Crystal & Symmetry & Theory & Remark & Result & expt. \\
\hline
Mn3Br5 & P21/m & r2SCAN+U & the magnetic order is undecided & largest atom-resolved magnetic moment 4.59 Bohr magnetons; saturation magnetic polarisation J$_s$ 0.00 T; energy change from FM to the most stable non-FM ordering -99 meV per magnetic atom & - \\
MnFeF$_6$ & P2$_1$/c & r2SCAN+U & - & largest atom-resolved magnetic moment 4.08 Bohr magnetons; saturation magnetic polarisation J$_s$ 0.00 T; energy change from FM to the most stable non-FM ordering -38.1 meV per magnetic atom & - \\
FeWCl$_6$ & C2/c & r2SCAN+U+rVV10 & - & largest atom-resolved magnetic moment 3.58 Bohr magnetons; saturation magnetic polarisation J$_s$ 0.00 T; energy change from FM to the most stable non-FM ordering -8 meV per magnetic atom & - \\
Ca$_2$MnRuO$_6$ & P2$_1$/c & r2SCAN+U & - & largest atom-resolved magnetic moment 3.18 Bohr magnetons; saturation magnetic polarisation J$_s$ 0.10 T; magnitude of the spin polarisation of the Fermi-level density of states 100 %; energy change from FM to the most stable non-FM ordering -127.3 meV per magnetic atom & - \\
La$_3$GdO$_6$ & P3m1 & r2SCAN & - & largest atom-resolved magnetic moment 6.85 Bohr magnetons; saturation magnetic polarisation J$_s$ 0.00 T; energy change from FM to the most stable non-FM ordering -1 meV per magnetic atom & - \\
MgVSi2O6 & R3 & r2SCAN+U & - & largest atom-resolved magnetic moment 2.22 Bohr magnetons; saturation magnetic polarisation J$_s$ 0.00 T; energy change from FM to the most stable non-FM ordering -3 meV per magnetic atom & - \\
Fe3Al2Cr3O12 & R3 & r2SCAN & - & largest atom-resolved magnetic moment 3.79 Bohr magnetons; energy change from FM to the most stable non-FM ordering -168 meV per magnetic atom & - \\
AgCoF$_3$ & R$\bar{3}$c & r2SCAN+U & - & largest atom-resolved magnetic moment 2.64 Bohr magnetons; saturation magnetic polarisation J$_s$ 0.00 T; energy change from FM to the most stable non-FM ordering -34 meV per magnetic atom & - \\
UNi$_2$B$_2$C & I4/mmm & r2SCAN & - & largest atom-resolved magnetic moment 1.63 Bohr magnetons; saturation magnetic polarisation J$_s$ 0.00 T; magnitude of the spin polarisation of the Fermi-level density of states 0.0 %; energy change from FM to the most stable non-FM ordering -82 meV per magnetic atom & - \\
BaFeO$_4$ & Pnma & r2SCAN+U & - & largest atom-resolved magnetic moment 1.43 Bohr magnetons; saturation magnetic polarisation J$_s$ 0.00 T; energy change from FM to the most stable non-FM ordering -5 meV per magnetic atom & - \\
NaFe$_3$O$_5$ & P2$_1$ & PBE & - & largest atom-resolved magnetic moment 3.18 Bohr magnetons; saturation magnetic polarisation J$_s$ 0.00 T; energy change from FM to the most stable non-FM ordering -671 meV per magnetic atom & - \\
tetragonal UPd2Ge2 & I4/mmm & PBE & - & largest atom-resolved magnetic moment 2.25 Bohr magnetons; saturation magnetic polarisation J$_s$ 0.00 T; magnitude of the spin polarisation of the Fermi-level density of states 0.0 %; energy change from FM to the most stable non-FM ordering -24 meV per magnetic atom & ordered moment = 2 μB (ThCr2Si2 type, for U) \\
YCo$_2$ & Cmcm & PBE & - & largest atom-resolved magnetic moment 1.44 Bohr magnetons; saturation magnetic polarisation J$_s$ 0.52 T; magnitude of the spin polarisation of the Fermi-level density of states 52 %; energy change from FM to the most stable non-FM ordering 9 meV per magnetic atom & YCo2 (amorphous): saturation moment per atom = 1.07 μB (approximate, moment per Co atom) \\
RbFeSi$_2$O$_6$ & Fdd2 & PBE & - & largest atom-resolved magnetic moment 3.59 Bohr magnetons; saturation magnetic polarisation J$_s$ 0.00 T; energy change from FM to the most stable non-FM ordering -22 meV per magnetic atom & - \\
RbMn$_2$AsPo & I4mm & PBEsol & - & largest atom-resolved magnetic moment 3.46 Bohr magnetons; saturation magnetic polarisation J$_s$ 0.00 T; energy change from FM to the most stable non-FM ordering -316 meV per magnetic atom & - \\
RbVSe2 & Fddd & r2SCAN+rVV10 & - & largest atom-resolved magnetic moment 1.63 Bohr magnetons; saturation magnetic polarisation J$_s$ 0.00 T; energy change from FM to the most stable non-FM ordering -49 meV per magnetic atom & - \\
CoMnO2 & Pmn21 & r2SCAN+U & - & largest atom-resolved magnetic moment 3.97 Bohr magnetons; saturation magnetic polarisation J$_s$ 0.00 T; energy change from FM to the most stable non-FM ordering -99 meV per magnetic atom & - \\
Eu$_3$Al$_2$P$_4$ & C2/c & r2SCAN+rVV10 & - & largest atom-resolved magnetic moment 6.80 Bohr magnetons; saturation magnetic polarisation J$_s$ 1.17 T; magnitude of the spin polarisation of the Fermi-level density of states 100 %; energy change from FM to the most stable non-FM ordering 11 meV per magnetic atom & - \\
Li5Fe3Si2O10 & P1 & r2SCAN+U & the magnetic order is undecided & largest atom-resolved magnetic moment 3.90 Bohr magnetons; saturation magnetic polarisation J$_s$ 0.00 T; energy change from FM to the most stable non-FM ordering -14 meV per magnetic atom & - \\
La$_3$MnBi$_5$ & P6$_3$/mcm & PBE & - & largest atom-resolved magnetic moment 3.76 Bohr magnetons; saturation magnetic polarisation J$_s$ 0.16 T; magnitude of the spin polarisation of the Fermi-level density of states 33 %; energy change from FM to the most stable non-FM ordering 28 meV per magnetic atom & - \\
LiMg2MnO4 & Imma & r2SCAN+U & - & largest atom-resolved magnetic moment 3.72 Bohr magnetons; saturation magnetic polarisation J$_s$ 0.65 T; magnitude of the spin polarisation of the Fermi-level density of states 100 %; energy change from FM to the most stable non-FM ordering 31 meV per magnetic atom & - \\
Cr$_3$Te$_4$ & C2/m & r2SCAN & - & largest atom-resolved magnetic moment 3.57 Bohr magnetons; saturation magnetic polarisation J$_s$ 0.66 T; magnitude of the spin polarisation of the Fermi-level density of states 99 %; energy change from FM to the most stable non-FM ordering 30 meV per magnetic atom & ordered moment = 2.68 μB (monoclinic, single crystal, for Cr, 3 K, field-dependent magnetization M(H)), saturation moment per atom = 0.986 μB (monoclinic) \\
Nb$_3$Co$_3$Be$_2$P & P$\bar{6}$2m & r2SCAN & - & largest atom-resolved magnetic moment 0.08 Bohr magnetons; saturation magnetic polarisation J$_s$ 0.02 T; magnitude of the spin polarisation of the Fermi-level density of states 8 %; energy change from FM to the most stable non-FM ordering 0.0 meV per magnetic atom & - \\
AgCdUCl$_6$ & P$\bar{1}$ & r2SCAN+rVV10 & - & largest atom-resolved magnetic moment 2.70 Bohr magnetons; saturation magnetic polarisation J$_s$ 0.17 T; energy change from FM to the most stable non-FM ordering 1 meV per magnetic atom & - \\
CsNiCl3 & P63/mmc & r2SCAN & - & largest atom-resolved magnetic moment 1.60 Bohr magnetons; saturation magnetic polarisation J$_s$ 0.00 T; energy change from FM to the most stable non-FM ordering -3 meV per magnetic atom & ordered moment = 1.05 μB (for Ni, extrapolated to 0 K) \\
FeTaO4 & Cmmm & r2SCAN+U & - & largest atom-resolved magnetic moment 4.03 Bohr magnetons; saturation magnetic polarisation J$_s$ 0.00 T; energy change from FM to the most stable non-FM ordering -19 meV per magnetic atom & FeTaO4 (P42/mnm): ordered moment = 2.96 μB (for Fe, 77 K) \\
TlMn$_2$CrO$_6$ & P$\bar{1}$ & r2SCAN+rVV10 & - & largest atom-resolved magnetic moment 2.51 Bohr magnetons; saturation magnetic polarisation J$_s$ 0.00 T; energy change from FM to the most stable non-FM ordering -6 meV per magnetic atom & - \\
orthorhombic EuP2N4 & Ama2 & PBE & - & largest atom-resolved magnetic moment 6.66 Bohr magnetons; saturation magnetic polarisation J$_s$ 0.94 T; energy change from FM to the most stable non-FM ordering 2 meV per magnetic atom & - \\
MnReBr$_6$ & Pnnm & r2SCAN+U & the magnetic order is undecided & largest atom-resolved magnetic moment 4.50 Bohr magnetons; saturation magnetic polarisation J$_s$ 0.00 T; energy change from FM to the most stable non-FM ordering -68 meV per magnetic atom & - \\
CuAl2-type CrSb2 & I4/mcm & PBE & - & largest atom-resolved magnetic moment 2.24 Bohr magnetons; saturation magnetic polarisation J$_s$ 0.39 T; magnitude of the spin polarisation of the Fermi-level density of states 44 %; energy change from FM to the most stable non-FM ordering 9 meV per magnetic atom & saturation moment per atom = 0.4 μB (saturation moment); CrSb2 (orthorhombic marcasite, Pnnm): ordered moment = 1.9 μB (for Cr, neutron diffraction) \\
RhRuO$_4$ & P2$_1$/c & r2SCAN & - & largest atom-resolved magnetic moment 0.52 Bohr magnetons; saturation magnetic polarisation J$_s$ 0.00 T; magnitude of the spin polarisation of the Fermi-level density of states 0.0 %; energy change from FM to the most stable non-FM ordering -22.3 meV per magnetic atom & - \\
ZnRhF$_7$ & Imma & PBE & - & largest atom-resolved magnetic moment 0.92 Bohr magnetons; saturation magnetic polarisation J$_s$ 0.00 T; energy change from FM to the most stable non-FM ordering -3 meV per magnetic atom & - \\